KZn₄As₃ [P4/mmm] by PET-OMAD-S (machine-learned potential) => elastic constant C44 10.95 GPa, Poisson's ratio (Hill average) 0.299, longitudinal speed of sound in a polycrystal 3.358 km/s, transverse speed of sound in a polycrystal 1.799 km/s, elastic Debye temperature 216.4 K
4H diamond (C) [P63/mmc] by DFT-PBE => volume 5.7 Å³/atom; vs experiment: C (Fd-3m): volume = 5.67 Å³/atom (323 K, diffraction)